{"formula": "FeCo7Ni2", "sg": "P-1", "xc": "r2SCAN", "lattice constant a [Å]": 4.297, "lattice constant b [Å]": 4.311, "lattice constant c [Å]": 6.548}
{"formula": "24R-carborundum", "sg": "R3m, No. 160", "case": "W_Si center (site 4 of 8), dopant: W, 4.17%", "xc": "r2SCAN", "lattice constant a [Å]": 3.097, "lattice constant c [Å]": 60.64, "mean distance from the doped site to its 4 nearest neighbours [Å]": 2.045, "change in volume per atom [%]": 1.583}
{"formula": "PtPd2Ag3", "sg": "P-3m1, No. 164", "case": "Cu_Pd center (next to 6 Ag and 6 Pd), dopant: Cu, 25%", "xc": "r2SCAN", "lattice constant a [Å]": 5.634, "lattice constant c [Å]": 6.907, "mean distance from the doped site to its 12 nearest neighbours [Å]": 2.808, "change in volume per atom [%]": -1.318}
{"formula": "Au5AgSb", "sg": "P4/mmm, No. 123", "case": "Si_Sb center, on 1 of 4 sublattice sites", "xc": "r2SCAN", "lattice constant a [Å]": 4.162, "lattice constant c [Å]": 7.765, "mean distance from the doped site to its 8 nearest neighbours [Å]": 2.642, "change in volume per atom [%]": -2.275}
{"formula": "ordered MoS1.5Te0.5", "sg": "P-3m1, No. 164", "case": "Br_Te center, on 1 of 6 sublattice sites", "xc": "r2SCAN+D3(BJ)", "lattice constant a [Å]": 3.241, "lattice constant c [Å]": 25.65, "mean distance from the doped site to its 3 nearest neighbours [Å]": 2.602, "change in volume per atom [%]": -0.683}
{"formula": "MgAg2SnSe4", "sg": "I-4, No. 82", "case": "Hg_Ag center (site 2 of 2), on 1 of 8 sublattice sites", "xc": "r2SCAN", "lattice constant a [Å]": 6.145, "lattice constant c [Å]": 11.78, "mean distance from the doped site to its 4 nearest neighbours [Å]": 2.710, "change in volume per atom [%]": 1.403}
{"formula": "4Hb-tantalum(IV) selenide", "sg": "P6_3/mmc, No. 194", "case": "C_Se center (site 2 of 2), on 1 of 24 sublattice sites", "xc": "r2SCAN+D3(BJ)", "lattice constant a [Å]": 3.470, "lattice constant c [Å]": 25.19, "mean distance from the doped site to its 3 nearest neighbours [Å]": 2.094, "change in volume per atom [%]": 0.082}
{"formula": "Ti6Co7", "sg": "R-3m, No. 166", "xc": "r2SCAN", "remark": "doubtful", "lattice constant a [Å]": 4.756, "lattice constant c [Å]": 26.06, "density [g/cm³]": 6.827, "mean distance to the nearest neighbour [Å]": 2.506, "shortest distance between two atoms [Å]": 2.361}
{"formula": "ZrSnS3Te", "sg": "P3m1, No. 156", "xc": "r2SCAN+D3(BJ)", "lattice constant a [Å]": 3.741, "lattice constant c [Å]": 12.39}
{"formula": "orthorhombic BeSiN2", "sg": "Pna21", "case": "Co substituting for Si, 1 in 8", "xc": "r2SCAN", "lattice constant a [Å]": 4.998, "lattice constant b [Å]": 5.765, "lattice constant c [Å]": 4.693, "mean distance from the doped site to its 4 nearest neighbours [Å]": 1.862, "change in volume per atom [%]": 1.394}
{"formula": "MgPt5As", "sg": "P4/mmm", "case": "Si substituting for As, 1 in 4", "xc": "r2SCAN", "lattice constant a [Å]": 3.941, "lattice constant c [Å]": 7.103, "mean distance from the doped site to its 8 nearest neighbours [Å]": 2.470, "change in volume per atom [%]": -0.769}
{"formula": "ZrMnGe2", "sg": "P4/nmm, No. 129", "case": "vanadium dopant on a Mn site, on 1 of 8 sublattice sites", "xc": "r2SCAN", "remark": "doubtful", "lattice constant a [Å]": 3.796, "lattice constant c [Å]": 9.602, "mean distance from the doped site to its 8 nearest neighbours [Å]": 2.612}
{"formula": "InGa2Al3Sb6", "sg": "Pm, No. 6", "case": "Pb_Ga center (site 1 of 2), on 1 of 8 sublattice sites", "xc": "r2SCAN", "lattice constant a [Å]": 6.259, "lattice constant b [Å]": 4.428, "lattice constant c [Å]": 13.27, "mean distance from the doped site to its 4 nearest neighbours [Å]": 2.942, "change in volume per atom [%]": 1.742}
{"formula": "Mg3WPt12", "sg": "P4/mmm, No. 123", "case": "Ca_Mg center (site 1 of 2), on 1 of 6 sublattice sites", "xc": "r2SCAN", "lattice constant a [Å]": 3.956, "lattice constant c [Å]": 15.74, "mean distance from the doped site to its 12 nearest neighbours [Å]": 2.839, "change in volume per atom [%]": 1.344}
{"formula": "ZrMoSi", "sg": "Pnma, No. 62", "xc": "r2SCAN", "lattice constant a [Å]": 6.986, "lattice constant b [Å]": 3.523, "lattice constant c [Å]": 8.220, "density [g/cm³]": 7.068, "mean distance to the nearest neighbour [Å]": 2.599, "shortest distance between two atoms [Å]": 2.523}
{"formula": "Sc2PBi", "sg": "R-3m, No. 166", "xc": "r2SCAN", "lattice constant a [Å]": 3.929, "lattice constant c [Å]": 20.26, "density [g/cm³]": 6.068, "mean distance to the nearest neighbour [Å]": 2.759, "shortest distance between two atoms [Å]": 2.684}
{"formula": "Cs2NiP2S6", "sg": "P2_1/c, No. 14", "lab value": "a = 5.957 Å (single crystal, single-crystal X-ray diffraction, on the paper's own axes)", "xc": "HSE06", "lattice constant a [Å]": 5.997, "lattice constant b [Å]": 12.98, "lattice constant c [Å]": 9.532}
{"formula": "Ti4VN4", "sg": "I4/m", "case": "Nb substituting for V, 1 in 4", "xc": "PBEsol", "lattice constant a [Å]": 6.564, "lattice constant c [Å]": 4.225, "mean distance from the doped site to its 4 nearest neighbours [Å]": 2.127, "change in volume per atom [%]": 1.295}
{"formula": "hafnium trisulphide", "sg": "P2_1/m, No. 11", "case": "Ni_Hf center, on 1 of 8 sublattice sites", "xc": "r2SCAN+rVV10", "lattice constant a [Å]": 5.087, "lattice constant b [Å]": 3.587, "lattice constant c [Å]": 9.049, "mean distance from the doped site to its 8 nearest neighbours [Å]": 2.614, "change in volume per atom [%]": 0.102}
{"formula": "Pb7Se6Te", "sg": "R-3m, No. 166", "xc": "HSE06", "lattice constant a [Å]": 4.398, "lattice constant c [Å]": 75.41}
{"formula": "Ag2GeTe3", "sg": "Cc", "xc": "r2SCAN", "lattice constant a [Å]": 7.622, "lattice constant b [Å]": 13.55, "lattice constant c [Å]": 7.629}
{"formula": "BaPt3", "sg": "C2/m, No. 12", "case": "La_Ba center (20-fold site), on 1 of 9 sublattice sites", "xc": "r2SCAN", "lattice constant a [Å]": 9.653, "lattice constant b [Å]": 5.574, "lattice constant c [Å]": 9.576, "mean distance from the doped site to its 20 nearest neighbours [Å]": 3.442, "change in volume per atom [%]": -0.558}
{"formula": "ordered CaGa0.5Al0.5", "sg": "Cmcm, No. 63", "case": "In_Ga center, on 1 of 8 sublattice sites", "xc": "r2SCAN", "lattice constant a [Å]": 9.306, "lattice constant b [Å]": 7.691, "lattice constant c [Å]": 5.570, "mean distance from the doped site to its 2 nearest neighbours [Å]": 2.810, "change in volume per atom [%]": 1.367}
{"formula": "MnCo2Ge", "sg": "Fm-3m, No. 225", "case": "Li_Co center, on 1 of 16 sublattice sites", "xc": "PBEsol", "lattice constant a [Å]": 5.653, "mean distance from the doped site to its 8 nearest neighbours [Å]": 2.444, "change in volume per atom [%]": 0.011}